Experiment gives unstrained Ta2Sr2O7 (Cmcm) a band gap of 4.5 eV. Ta$_{2}$Sr$_{2}$O$_{7}$ [#36] ((001) biaxial strain, ε = +2%) was studied in M06-SX, where its calculated band gap equals 4.88 eV.
Within HSE06, TiSSe [#24] (uniaxially strained by +1% along [010]) is found to have a calculated band gap of 1.70 eV.
AlCoCuMn [#216] was studied in HSE06, where its calculated band gap equals 0.00 eV.
CoOs$_{4}$Hf$_{5}$ [#123] ((001) biaxial strain, ε = +1.5%) was studied in PBEsol+SOC, where its calculated band gap equals 0.00 eV.
Within HSE12s, InAgSr [#189] is found to have a calculated band gap of 0.00 eV.
Within MS0, ordered InAs$_{0.375}$Sb$_{0.625}$ [#21] is found to have a calculated band gap of 0.00 eV.
C$_{3}$BrN [#11] (under an applied pressure of 2 GPa) was studied in r²SCAN, where its calculated band gap equals 3.59 eV.
BiScS$_{3}$ [#161] ((0001) biaxial strain, ε = -2%) was studied in B3LYP, where its calculated band gap equals 2.70 eV.
Within HSE06, ScYS [#129] is found to have a calculated band gap of 0.00 eV.
Within HISS, KHoSe$_{2}$ [#166] (in the HoTlSe$_{2}$ lattice) is found to have a calculated band gap of 2.93 eV.
When unstrained RuGe (B20 cubic, P213) is measured, the band gap is 0.15 eV (ceramic, electrical resistivity). RuGe [#191] (in the FeGe lattice) was studied in LDA, where its calculated band gap equals 0.00 eV.
Within HSE06, Ag$_{7}$Ge [#225] (biaxially strained by +1% in the (001) plane, cell otherwise fixed) is found to have a calculated band gap of 0.00 eV.